| Formula | Space group | System | Functional | Calculated band-gap energy [eV] | expt. |
|---|---|---|---|---|---|
| Sb2NbAsO10 | Amm2 | - | PBE0 | 3.52 | - |
| monoclinic ZrSn₂PtSe₈ | P2/m | two-dimensional (2D) nanosheet, 1 ML | PBE+D3(BJ) | 0.28 | - |
| B2 ScRh | Pm-3m | - | r²SCAN | 0.00 | band gap = 0 eV (CsCl type, a metal, no gap) |
| epsilon-InSe | P-6m2 | sheet, 1 layer | LDA | 1.50 | InSe (P-6m2): optical gap = 1.9 eV (film, 2 layers, 300 K, photoluminescence) |
| monoclinic ordered Rb₀.₅Li₀.₅F | C2/c | (001) slab, slab thickness = 7.7 Å | HSE06@PBE | 7.06 | - |
| Bi₂SSeTe | - | two-dimensional (2D) nanosheet | r²SCAN | 1.26 | - |
| trigonal ordered CdSe₀.₅Te₀.₅ | P3m1 | (112̄0) slab, slab thickness = 6.7 Å | LDA | 1.81 | - |
| NbWCN | P3m1 | (11-20) surface, 4.4 Å film | BLYP | 0.00 | - |
| trigonal NiZnInBi | P3m1 | (112̄0) slab, slab thickness = 8.6 Å | AM05 | 0.00 | - |
| β-tin nitride | P6₃/m | (0001) slab, slab thickness = 8.6 Å | r²SCAN | 0.34 | bulk Sn3N4 (γ, spinel, Fd-3m): band gap = 1.6 eV (direct, approximate) |
| rock-salt thallium iodide | - | (110) slab, slab thickness = 12.6 Å | PBE0@PBE | 3.48 | bulk TlI (Cmcm): band gap = 2.79 eV |
| monoclinic Ta₂PdSe₆ | C2/m | two-dimensional (2D) nanosheet, number of layers: 2 | PBE+D3(BJ) | 0.00 | bulk Ta2PdSe6 (C2/m): band gap = 0 eV (a metal, no gap) |
| orthorhombic Hf₃CoRu₂B₃ | Amm2 | - | PW91 | 0.00 | - |
| TiO2-II | Pbcn | - | HSE06 | 4.11 | TiO2 (Pbcn): band gap = 3.18 eV (powder, nanostructure, valence-loss EELS and UV-VIS diffuse reflectance) |
| monoclinic CdCN₂ (cadmium cyanamide) | C2/m | - | HSE06 | 3.63 | - |
| orthorhombic Li₂AgSb | Cmcm | - | revPBE+D3(BJ) | 0.23 | - |